DFT results

We ran HSE06@PBE on the (001) face of alpha-cristobalite silicon(IV) oxide [P41212] (7.0 Å film) and found that its theoretical minimum direct band gap is 5.500 eV. In experiments on bulk SiO2 (P42/mnm), the optical gap is 8.75 eV (single crystal, 290 K, optical absorption threshold).
When the (110) face of zinc-blende ZnSe [F-43m] (8.0 Å film) is calculated with BLYP+D3(BJ), the theoretical minimum direct band gap is 1.984 eV. As measured, bulk ZnSe (F-43m) has a band gap of 2.58 eV (298 K).
When the (010) surface of Si2N2O [Cmc21] (11.0 Å film) is calculated with HSEsol, the theoretical minimum direct band gap is 4.692 eV.
We ran DFT-LDA on Zn2SSe [P63mc] and found that its theoretical minimum direct band gap is 1.347 eV.
We ran HSE on the (11-20) face of YLuSe2F2 [R-3m] (4.0 Å film) and found that its theoretical minimum direct band gap is 3.858 eV.
We ran HSE06@PBE on WMoS3Se [Cm] and found that its theoretical minimum direct band gap is 2.167 eV.
When Cs6O2ICl [P-6m2] is calculated with rev-vdW-DF2, the theoretical minimum direct band gap is 1.533 eV.
When a sheet of BiTeI [P3m1] (1 layer) is calculated with PBE+D3(BJ), the theoretical minimum direct band gap is 1.993 eV. Experiment gives bulk BiTeI (P-3m1) a band gap of 0.38 eV.
When the (010) surface of CsInTe3 [P21/c] (13.3 Å film) is calculated with HSE06@PBE, the theoretical minimum direct band gap is 1.849 eV.
When a (11-20) film of MgSnCTe (about 8 Å thick (on the ordered crystal's own axes), with Se for the outermost Te) is calculated with HSE, the theoretical minimum direct band gap is 0.455 eV.
We ran B3LYP on the (11-20) surface of InGaAsSb [P3m1] (10.7 Å film) and found that its theoretical minimum direct band gap is 1.665 eV.
When BiSbSeTe2 [R3m] is calculated with HSEsol, the theoretical minimum direct band gap is 0.230 eV.
We ran HSE06@PBE on the (10-10) face of hexagonal zinc telluride [P63mc] (7.4 Å film) and found that its theoretical minimum direct band gap is 2.634 eV. In experiments on ZnTe (P63mc), the band gap is 2.3 eV (nanostructure, micro-photoluminescence of single nanowires at room temperature).
When the (11-20) face of α-trimagnesium dibismuthide [P-3m1] (4.7 Å film) is calculated with r²SCAN, the theoretical minimum direct band gap is 1.327 eV.
We ran HSE on the (11-20) face of Zn4S3Se [P3m1] (9.6 Å film) and found that its theoretical minimum direct band gap is 3.473 eV.
We ran HSE on GaAlN2 [P3m1] and found that its theoretical minimum direct band gap is 4.221 eV.